{"compound": "RuCu2Al6", "space_group": "#164", "method": "SCAN", "density of states within about 0.4 eV of the Fermi level [states/eV per atom]": 0.363}
{"compound": "HfTiZr2O8", "space_group": "#21", "method": "vdW-DF2", "energy of mixing from HfZrO4 and TiZrO4 in the I-4m2 structure [meV/atom]": 3.491}
{"compound": "(100)-oriented IrPdSi2 surface", "space_group": "#31", "system": "film thickness 5.3 Å", "method": "DFT (PBE)", "remark": "doubtful: it includes the strain energy of another functional's geometry", "surface energy [J/m²]": 1.80}
{"compound": "SnTe2", "space_group": "Pa-3", "system": "(001) surface, 3.7 Å film", "method": "DFT (PBEsol)", "surface energy [J/m²]": 0.30}
{"compound": "BaAg2SnSe4", "space_group": "#23", "method": "PET-OMat-S (machine-learned potential)", "volume [Å³ per atom]": 29.5, "experimental value": "volume 27.81 Å³/atom (298 K, diffraction)"}
{"compound": "Al10InGaN12", "space_group": "#12", "method": "DFT-LDA", "remark": "doubtful: it includes the strain energy of another functional's geometry", "energy of mixing from Al5InN6 and Al5GaN6 in the C2/m structure [meV/atom]": 4.699}
{"compound": "(111)-oriented L12 hafnium trialuminide surface", "space_group": "#221", "system": "film thickness 21.1 Å", "method": "r2SCAN meta-GGA", "remark": "doubtful: it includes the strain energy of another functional's geometry", "surface energy [J/m²]": 1.07}
{"compound": "Ti3CN2", "space_group": "#139", "method": "r2SCAN+rVV10", "density of states within about 0.2 eV of the Fermi level [states/eV per atom]": 0.343}
{"compound": "Si3GeSn2", "space_group": "P1", "system": "neutral Sn vacancy (site 3 of 4), 24-atom cell", "method": "DFT (PBEsol)", "mean outward shift of the defect site's first shell of neighbours [Å]": -0.365, "largest shift of a host atom [Å]": 0.773}
{"compound": "(110)-oriented Mo2Co2Ni surface", "space_group": "#139", "system": "film thickness 7.4 Å", "method": "DFT-LDA", "density of states within about 0.2 eV of the Fermi level [states/eV per atom]": 1.498, "spin polarisation near the Fermi level [%]": -26.03, "largest spin moment on one atom [μB]": 0.968}
{"compound": "La2AuAgSb4", "space_group": "P-4m2", "system": "Cu substituting for Ag, 1 in 4", "method": "DFT (PBEsol)", "lattice constant a [Å]": 4.389, "lattice constant c [Å]": 10.48, "mean distance from the doped site to its 12 nearest neighbours [Å]": 3.104, "change in volume per atom [%]": -0.637}
{"compound": "ZrTiO4 (zirconium titanate)", "space_group": "#65", "method": "MACE-MPA-0 (machine-learned potential)", "volume [Å³ per atom]": 12.0}
{"compound": "(0001)-oriented α-quartz silicon dioxide surface", "system": "film thickness 5.4 Å", "method": "HSE06@PBE", "theoretical band gap [eV]": 5.42, "experimental value": "bulk SiO2 (quartz, P3121): band gap 9.0 eV (approximate)"}
{"compound": "TiMoAl4", "space_group": "#38", "system": "W dopant on a Ti site (W(Ti)), -1% biaxial strain in the (010) plane (indexed on the ordered cell), 25% W doping", "method": "DFT (PBEsol)", "density of states within about 0.4 eV of the Fermi level [states/eV per atom]": 0.616}
{"compound": "(100)-oriented VCo3 surface", "space_group": "#139", "system": "film thickness 5.2 Å", "method": "DFT (PBEsol)", "remark": "doubtful", "surface energy [J/m²]": 3.31}
{"compound": "(100)-oriented LaFe2Si2 surface", "space_group": "#139", "system": "film thickness 8.1 Å", "method": "SevenNet-0 (machine-learned potential)", "surface energy [J/m²]": 1.42}
{"compound": "Pt3S3Te2Se", "system": "sheet", "method": "PET-OMAD-S (machine-learned potential)", "remark": "doubtful: the cell and its end members may not have kept one structure", "energy of mixing from PtSSe and PtSTe as such sheets [meV/atom]": 0.886}
{"compound": "PbSiGe2", "space_group": "#115", "system": "neutral Ge self-interstitial (Ge(i)), 32 atoms per supercell", "method": "r2SCAN meta-GGA", "remark": "doubtful: the cells may differ in a second way, such as a distortion that only some of them made, so their differences needn't come from the stated change", "density of states within about 0.4 eV of the Fermi level [states/eV per atom]": 0.320}
{"compound": "(001)-oriented PtCuAl2 surface", "space_group": "#4", "system": "film thickness 14.5 Å", "method": "PET-MAD-S 1.6 (machine-learned potential)", "surface energy [J/m²]": 1.43}
{"compound": "Hf3C2N", "space_group": "#71", "method": "DFT (PBEsol)", "formation energy [eV per atom]": -1.40}
{"compound": "LiBeAs", "space_group": "P4/nmm", "system": "(100) surface, 9.4 Å film", "method": "HSE06@PBE", "ionization energy [eV]": 4.56}
{"compound": "SnSi7C8", "space_group": "#8", "system": "B dopant on a C site (B(C)) (site 3 of 8), substituted fraction x = 1/16", "method": "r2SCAN meta-GGA", "lattice constant a [Å]": 21.43, "lattice constant b [Å]": 3.143, "lattice constant c [Å]": 5.461, "mean distance from the doped site to its 4 nearest neighbours [Å]": 1.966, "change in volume per atom [%]": 1.370}
{"compound": "GaBSb2", "space_group": "#160", "method": "PET-OMat-S (machine-learned potential)", "formation energy [eV per atom]": 0.29}
{"compound": "(11-20)-oriented TlBiSeTe surface", "space_group": "#160", "system": "film thickness 6.6 Å", "method": "HSE06@PBE", "electron affinity [eV]": 4.01}